## MgCN2 (P63/mmc), [1-100]–[11-20] shear strain: +0.75%
PBEsol results
remark: doubtful
phonon thermal conductivity along the c-axis at 300 K: 17.68 W/(m K)

## CaAl2Si2-type BaCd2As2, pressure: 2 GPa
PBEsol results
remark: doubtful: two programs disagree under PBEsol
phonon thermal conductivity along the c-axis at 300 K: 3.328 W/(m K)
measured: BaCd2As2 (P-3m1) at ambient pressure: thermal conductivity 2.83 W/(m K) (polycrystal, 295 K, laser flash)

## HfTi2SiC4 (P3m1)
r2SCAN results
remark: doubtful
phonon thermal conductivity along the c-axis at 300 K: 9.847 W/(m K)

## Ge3Sn (P-6m2)
PBEsol results
remark: doubtful; metallic, and in good metals electrons carry most of the heat; the lattice part leaves out scattering by electrons, so may be too high
phonon thermal conductivity along the c-axis at 300 K: 13.22 W/(m K)

## GeSi2 (I41/amd), -1% uniaxial strain parallel to [100]
PBEsol results
remark: doubtful: two programs disagree under PBEsol
phonon thermal conductivity along the c-axis at 300 K: 43.12 W/(m K)

## NaIO3 (P63)
r2SCAN results
remark: doubtful: two programs disagree under PBEsol
phonon thermal conductivity along the c-axis at 300 K: 1.602 W/(m K)

## In2Al3N5 (R3m)
PBEsol results
remark: doubtful
phonon thermal conductivity along the c-axis at 300 K: 33.35 W/(m K)

## MgHgSn2As4 (I-4)
PBEsol results
remark: doubtful
phonon thermal conductivity along the c-axis at 300 K: 2.048 W/(m K)